FeCo₃Pd₂ (10-10) surface in P-3m1, 9.1 Å thick layer
functional: HSE06 hybrid DFT
net magnetization: 1.6 Bohr magnetons per atom

Ti₃ZnCN in P-3m1, neutral C vacancy defect (VC), vs. pure elements, 48 atoms/cell
functional: PET-OMAD-S (machine-learned potential)
formation energy: 2.3 eV

MgFe₆Ge₆ in P6/mmm, neutral Ge vacancy defect (VGe) (site 2 of 3), vs. pure elements, 39 atoms/cell
functional: HSE06 hybrid DFT
remark: doubtful: it includes the strain energy of another functional's geometry
formation energy: 1.3 eV

AsP in P3m1, nanosheet, 2-layer-thick film
functional: HISS
calculated VBM–CBM gap: 1.9 eV
expt.: bulk P0.5As0.5 (alloy, Cmce): band gap = 0.26 eV (absorption edge from polarised infrared reflection)

Nb₇V in I4/mmm, neutral Nb vacancy defect (Va_Nb) (next to 13 Nb and 1 V), 32-atom supercell, V-rich conditions
functional: r2SCAN meta-GGA
formation energy: 2.8 eV

SnTiNb₂S₈ in C2, Ag atom occupying a Sn lattice site (AgSn), 1-in-4 replacement
functional: rev-vdW-DF2
remark: doubtful: it includes the strain energy of another functional's geometry
substitution energy: 0.6 eV

Fe2NiAs in I-4
functional: DFT (PBEsol)
DOS within ~0.4 eV of EF: 0.843 states/eV per atom
spin polarisation in the vicinity of the Fermi level: -31.86 %
GH: 63.14 GPa
Hill Young's modulus EH: 169.6 GPa
c11: 247.3 GPa
c12: 157.4 GPa

YLu₃W₄N₁₂ in C2
functional: SevenNet-l3i5 (machine-learned potential)
GH: 38.22 GPa
Hill Young's modulus EH: 102.3 GPa
Γ-point frequency of the computational cell's topmost phonon branch: 948.6 cm^-1
enthalpy of mixing ΔH_mix from the C2/c end members YWN₃ and LuWN₃: 4.145 meV per atom
Poisson's ratio from the Hill-averaged bulk and shear moduli: 0.339
longitudinal wave velocity of the polycrystalline aggregate: 4.389 km/s

silver indium diselenide (AgInSe₂) in R-3m, Bi atom occupying a Se lattice site (BiSe), x_Bi = 7.14%
functional: HSE06 hybrid DFT
DOS within ~0.4 eV of EF: 0.263 states/eV per atom

ordered Si₀.₅Ge₀.₂Sn₀.₃ in Imm2, neutral Ge vacancy defect (VGe) (next to 4 Si), vs. pure elements, 30 atoms/cell
functional: r2SCAN meta-GGA
formation energy: 3.7 eV

KYTe₂ (10-10) surface in R-3m, 5.1 Å thick layer
functional: sX-LDA
calculated VBM–CBM gap: 0.9 eV

SrPdP in P63/mmc, (11-20) surface, 10.2 Å film
functional: DFT (PBEsol)
WF: 3.7 eV

Mn₂ZnGa in P4/mmm, neutral Ga-on-Mn antisite (GaMn), 32-atom simulation cell
functional: r2SCAN meta-GGA
mean outward relaxation of the nearest neighbours around the defect: 0.008 Å
greatest distance moved by any host atom: 0.074 Å

caesium hexafluoroplatinate(IV) (Cs₂PtF₆) in Fm-3m, (110) surface, 12.7 Å thick layer
functional: PET-OMat-S (machine-learned potential)
specific surface energy: 0.1 J/m²

InAsF₆ (11-20) surface in R-3, 15.2 Å thick layer
functional: TM
remark: doubtful: it includes the strain energy of another functional's geometry
specific surface energy: 0.1 J/m²

Pd₅CuGa₆ (010) surface in Cmmm, 13.0 Å thick layer
functional: HSE06 hybrid DFT
DOS within ~0.2 eV of EF: 0.266 states/eV per atom